Compound, Space group, System, Theory, Remark, Result, experiment
Zr2Sn2S7Se, #6, -, PET-MAD-S 1.6+D3(BJ) (machine-learned potential), -, bulk modulus 34 GPa, -
Ta3Ni2, #139, -, EAM (force field), -, C44 58.85 GPa; ν_VRH 0.392, -
Zr2PdAl, #123, "(110) slab, d_slab = 4.2 Å", DFT-HSE06, doubtful: it includes the strain energy of another functional's geometry, E_surf 1.62 J/m², -
Al3GaTi2O10, #8, -, DFT-PBEsol, -, mean atomic volume 10.4 A^3/atom, -
In2Ga3As3Sb2, Cm, -, GAM, -, computed energy gap between occupied and unoccupied states 0.000 eV, -
BaSiTe3, #2, -, DFT-PBEsol, -, mean atomic volume 34.8 A^3/atom, -
HfZrN2, #187, -, DFT-HSE06, -, density of states N(E) averaged over approximately EF ± 0.4 eV 0.206 states/eV per atom; shear modulus (VRH average) 170.3 GPa; Hill Young's modulus EH 423.2 GPa; C11 545.6 GPa; C12 155.0 GPa; C13 117.5 GPa, -
InGaSb2, #21, "neutral Ga vacancy (V_Ga) (site 2 of 2), 36 atoms per supercell, pure elements as reference", r²SCAN+rVV10, -, ΔEf 0.45 eV, -
NiAu4Ag, #123, -, MACE-MPA-0 (machine-learned potential), -, lowest zone-centre optic mode frequency (negative when imaginary) 42.21 cm⁻¹, -
Ca3LaNi8, #160, "neutral Ni vacancy (V_Ni) (site 1 of 4), 36 atoms per supercell, pure elements as reference", DFT-r2SCAN, -, ΔEf 1.31 eV, -
orthorhombic copper zinc silicon sulfide, -, -, DFT-HSE06, -, cell length a 7.348 Å; lattice parameter b 6.475 Å; c 6.147 Å; density 3.961 g/cm³; mean nearest-neighbour distance 2.202 Å; average distance between Cu and its 4 nearest neighbours 2.320 Å, "a = 7.437, b = 6.4, c = 6.139 Å (single crystal, 296 K, single-crystal X-ray diffraction, on the paper's own axes), density = 3.97 g/cm³ (orthorhombic wurtz-stannite, calculated from X-ray cell)"
Cs2PdBi2, #63, "(010) slab, d_slab = 7.6 Å", HSE12, -, E_vac − E_VBM 2.71 eV, -